Calculated properties

## trigonal ordered In0.5Al0.5Sb (P3m1, #156), +1.5% uniaxial strain along [11-20]
DFT-r2SCAN results
volume: 32.5 Å³ per atom

## YAlO3 (R-3c), +1.5% biaxial strain in the (0001) plane
DFT-PBE results
static permittivity: 79.9
lab value: unstrained YAlO3 (Pnma): static permittivity 15.7 (at microwave frequency)

## hexagonal ordered W0.5Mo0.5Ni3 (P-6m2, #187)
MACE-MPA-0 (machine-learned potential) results
volume: 12.0 Å³ per atom

## tetragonal As2Ga3P (I-4m2, #119)
PET-OMAD-S (machine-learned potential) results
elastic constant C44: 50.24 GPa
Poisson's ratio (Hill average): 0.263
Vickers hardness (empirical estimate): 5.837 GPa
longitudinal speed of sound in a polycrystal: 4.925 km/s
transverse speed of sound in a polycrystal: 2.794 km/s
elastic Debye temperature: 331.1 K

## trigonal Ga4SSe2Te (P3m1, #156), P3m1 order with 12% unlike pairs
DFT (LDA) results
remark: doubtful: it includes the strain energy of another functional's geometry
energy of formation: -0.53 eV per atom

## L10 AgAu (P4/mmm, #123)
vdW-DF-C09 results
bulk modulus: 142 GPa

## orthorhombic AlAsPSb (Pmm2, #25)
DFT-PBE results
volume: 23.0 Å³ per atom

## rhombohedral AlBiO6Sc2 (R3, #146), on the lattice of BiFe2AlO6
DFT-PBE results
theoretical band gap: 2.51 eV

## hexagonal BaSrTe6Zr2 (P-6m2, #187)
SCAN results
remark: doubtful: it includes the strain energy of another functional's geometry
energy of formation: -1.22 eV per atom

## orthorhombic CuInO4Sn (Pmc2_1, #26)
DFT-PBEsol results
remark: doubtful
density of states within about 0.4 eV of the Fermi level: 0.127 states/eV per atom

## K2SiF6 (Fm-3m)
HSE06@PBE results
theoretical smallest direct gap: 10.45 eV
lab value: optical gap 9.6 eV (powder, 7.3 K, exciton peak in synchrotron VUV luminescence excitation spectrum)

## h-BN (P63/mmc), +3% uniaxial strain along [0001], other dimensions held
r2SCAN+rVV10 results
mean electron mass: 0.58 electron masses